Within MS2, ZnAu3 (Pm-3m) is found to have a volume of 16 Å³/atom. In the lab, ZnAu3 (Cmce) shows a volume of 16.26 Å³/atom (diffraction). Within revPBE0+SOC, CdZnSn2SbP3 (P1) (at 8 GPa) is found to have a theoretical smallest direct gap of 1.839 eV. Sr2CuO3 (Immm) (-1% biaxial strain parallel to (010)) was studied in DFT (PBEsol), where its volume equals 14 Å³/atom. In experiments on unstrained Sr2CuO3 (Immm), the volume is 14.54 Å³/atom (diffraction). Within LAK, Ti2FeIr2PtAl2 (P-4m2) (remark: doubtful: it includes the strain energy of another functional's geometry) is found to have a formation energy of -0.9 eV/atom. CaVO3 (R3c) (in the CaNbO3 lattice) was studied in MS-PBEl, where its largest spin moment on one atom equals 0.980 μB. Within DFT (r2SCAN), AlB2N3 (Imm2) (at a pressure of 2 GPa) (remark: without LO-TO splitting) is found to have a highest zone-center phonon of 963 cm-1. Within DFT (r2SCAN), BaPdHgGa (R3m) (remark: without LO-TO splitting) is found to have a highest zone-center phonon of 164 cm-1. Within hybrid DFT (HSE06), TiSn (P63/mmc) (in the TiGe lattice) (remark: without LO-TO splitting) is found to have a highest zone-center phonon of 374 cm-1. BaAg2MoS4 (I222) was studied in hybrid DFT (HSE06) (remark: not the ground state), where its theoretical band gap equals 1.2 eV. Within PBE0, SrYAuSTe2 (Cmcm) (on the lattice of SrLaAuSTe2) is found to have a theoretical smallest direct gap of 2.207 eV. LaCoCu2 (R3m) was studied in DFT (r2SCAN), where its volume equals 18 Å³/atom. Within hybrid DFT (HSE06), Rb2CaMgF6 (Fm-3m) is found to have a theoretical smallest direct gap of 9.224 eV.